With evGW@r2SCAN, we obtain for orthorhombic AlInB₂As₄ [Pmm2] (on the lattice of InAlB2P4) a calculated smallest direct gap of 0.822 eV.
Calculations on KBe2BO3F2 [R32] (-2.25% biaxial strain in the (10-10) plane) with PBEsol+D3(BJ) yield a calculated smallest direct gap of 6.400 eV. Experiment gives unstrained KBe2BO3F2 (R32) an optical gap of 8.43 eV (UV absorption edge).
With HSE, we obtain for monoclinic Al₂Ga₂P₃Sb [C2] a calculated smallest direct gap of 1.770 eV and a hole mass (harmonic mean over directions) of 0.259 m_e.
Calculations on rhombohedral SnLiF₃ [R3m] with LDA yield a calculated smallest direct gap of 3.695 eV.
With MS2, we obtain for LiInAs [P-3m1] a calculated smallest direct gap of 0.167 eV.
With BEEF-vdW, we obtain for trigonal Al₄PAs₃ [P3m1] (on the lattice of Ga4PAs3) a calculated smallest direct gap of 1.808 eV.
With HSE, we obtain for trigonal Zn₃CdMg₂Se₆ [P3m1] a calculated smallest direct gap of 1.006 eV.
Calculations on tetragonal SnSiO₄ [I4̄] (+4.5% biaxial strain in the (001) plane) with GGA-PBEsol yield a calculated smallest direct gap of 3.429 eV.